DFT results

| Formula | Space group | Case | Theory | Share of the lattice thermal conductivity that is tunnelling between modes at 300 K by the Boltzmann equation in a learned potential [%] | Share of the heat-carrying phonons' scattering that is by four-phonon collisions at 300 K by the Boltzmann equation in a learned potential [%] | Free path beyond which half of the heat is carried at 300 K by the Boltzmann equation in a learned potential [nm] | Lattice thermal conductivity along a at 300 K by the Boltzmann equation in a learned potential [W/(m K)] | Lattice thermal conductivity along b at 300 K by the Boltzmann equation in a learned potential [W/(m K)] | Lattice thermal conductivity along c at 300 K by the Boltzmann equation in a learned potential [W/(m K)] | experiment |
|---|---|---|---|---|---|---|---|---|---|---|
| β-InSe | P63/mmc | temperature: 300 | Boltzmann equation in PET-MAD, on a structure that the potential relaxed and DFT didn't | 0.00 | 13.0 | 96.3 | 13.52 | 13.52 | 1.13 | InSe (R3m): thermal conductivity 8.5 W/(m K) (in the basal plane, 295 K, beam-offset time-domain thermoreflectance); InSe (γ, R3m): thermal conductivity 0.76 W/(m K) (along c) |
| ZnGa4Sb4Te | R3m | temperature: 300 | Boltzmann equation in PET-MAD, on a structure that the potential relaxed and DFT didn't | 0.83 | 12.2 | 509.9 | 21.98 | 21.98 | 19.55 | - |
| Cd2Ge2As3P | C2 | temperature: 300 | Boltzmann equation in PET-MAD, on a structure that the potential relaxed and DFT didn't | 0.74 | 10.7 | 195.6 | 7.85 | 7.38 | 7.80 | - |
| CaTiTeO6 | P312 | temperature: 300 | Boltzmann equation in PET-MAD, on a structure that the potential relaxed and DFT didn't | 2.78 | 4.4 | 34.4 | 9.33 | 9.33 | 4.91 | - |
| calcite-type MgCO3 | - | temperature: 300 | Boltzmann equation in PET-MAD, on a structure that the potential relaxed and DFT didn't | 2.18 | 12.6 | 20.8 | 17.05 | 17.05 | 18.02 | thermal conductivity 5.83 W/(m K) (magnesite, polycrystal, 298 K, average over crystal orientations), thermal conductivity 5.83 W/(m K) (magnesite, polycrystal, 298 K) |
| cadmium platinum oxide (Cd6PtO8) | Fm-3m | temperature: 300 | Boltzmann equation in PET-MAD, on a structure that the potential relaxed and DFT didn't | 6.82 | 7.2 | 60.3 | 5.73 | 5.73 | 5.73 | - |
| ZnAl2Te4 | I-4 | temperature: 300 | Boltzmann equation in PET-MAD, on a structure that the potential relaxed and DFT didn't | 0.56 | 8.2 | 107.5 | 6.42 | 6.42 | 7.06 | - |
| ordered Cd0.25Zn0.75Se | P-43m | temperature: 300 | Boltzmann equation in PET-MAD, on a structure that the potential relaxed and DFT didn't | 1.74 | 17.4 | 104.2 | 8.59 | 8.59 | 8.59 | - |
| MgGeO3 | P21/c | temperature: 300 | Boltzmann equation in PET-MAD, on a structure that the potential relaxed and DFT didn't | 8.00 | 3.7 | 55.8 | 8.29 | 6.29 | 9.92 | - |
| AgCdAlTe3 | Cm | temperature: 300 | Boltzmann equation in PET-MAD, on a structure that the potential relaxed and DFT didn't | 2.29 | 20.9 | 87.0 | 2.44 | 2.55 | 2.43 | - |
| Ga2SiO5 | I41/amd | temperature: 300, grain: 20 | Boltzmann equation in PET-MAD, on a structure that the potential relaxed and DFT didn't | 5.95 | 6.1 | 21.1 | 13.34 | 13.34 | 5.83 | - |
| CdGa3As3Se | Pmm2 | temperature: 300, grain: 20 | Boltzmann equation in PET-MAD, on a structure that the potential relaxed and DFT didn't | 1.33 | 10.9 | 63.0 | 7.66 | 8.48 | 4.14 | - |
| CsYZnTe3 | Cmcm | temperature: 300 | Boltzmann equation in PET-OMAD, on a structure that the potential relaxed and DFT didn't | 11.00 | 16.0 | 6.9 | 1.28 | 0.30 | 0.95 | - |
| SiSb | C2/m | temperature: 300 | Boltzmann equation in PET-MAD, on a structure that the potential relaxed and DFT didn't | 0.00 | 7.0 | 129.1 | 3.33 | 30.48 | 5.91 | - |
| lanthanum tungsten oxide (La6WO12) | R-3 | temperature: 300 | Boltzmann equation in PET-MAD, on a structure that the potential relaxed and DFT didn't | 17.00 | 6.0 | 23.0 | 2.56 | 2.56 | 3.12 | - |
| NaPN2 | I-42d | temperature: 300 | Boltzmann equation in PET-MAD, on a structure that the potential relaxed and DFT didn't | 2.59 | 9.0 | 49.5 | 16.39 | 16.39 | 11.30 | - |
| zinc gallium selenide (ZnGa2Se4) | I-4 | temperature: 300 | Boltzmann equation in PET-MAD, on a structure that the potential relaxed and DFT didn't | 0.71 | 6.9 | 109.7 | 7.72 | 7.72 | 9.99 | - |
| titanium tin oxide (TiSn2O6) | P42/mnm | temperature: 300 | Boltzmann equation in PET-MAD, on a structure that the potential relaxed and DFT didn't | 2.44 | 3.8 | 54.1 | 18.62 | 18.62 | 20.16 | - |
| zircon-type ScVO4 | I41/amd | temperature: 300 | Boltzmann equation in PET-MAD, on a structure that the potential relaxed and DFT didn't | 18.10 | 11.6 | 3.5 | 3.78 | 3.78 | 4.57 | - |
| Ag2ZnSnTe4 | I-4 | temperature: 300 | Boltzmann equation in PET-MAD, on a structure that the potential relaxed and DFT didn't | 3.95 | 21.2 | 97.3 | 1.99 | 1.99 | 1.83 | - |
| sodium lutetium oxide (NaLuO2) | I41/amd | temperature: 300 | Boltzmann equation in PET-MAD, on a structure that the potential relaxed and DFT didn't | 4.75 | 23.6 | 107.8 | 8.29 | 8.29 | 7.10 | - |
| Ga2SiTe | I-42d | temperature: 300, grain: 20 | Boltzmann equation in PET-MAD, on a structure that the potential relaxed and DFT didn't | 0.73 | 9.4 | 206.4 | 13.97 | 13.97 | 12.63 | - |
| zinc oxide (ZnO) | P63mc | temperature: 300, grain: 50 | Boltzmann equation in PET-MAD, on a structure that the potential relaxed and DFT didn't | 0.24 | 15.1 | 132.1 | 49.50 | 49.50 | 63.03 | ZnO (wurtzite, P63mc): thermal conductivity 60 W/(m K) (in the basal plane), thermal conductivity 69 W/(m K) (along c) |
| RbErZnSe3 | Cmcm | temperature: 300 | Boltzmann equation in PET-OMat, on a structure that the potential relaxed and DFT didn't | 9.11 | 16.9 | 10.6 | 1.66 | 0.33 | 0.97 | - |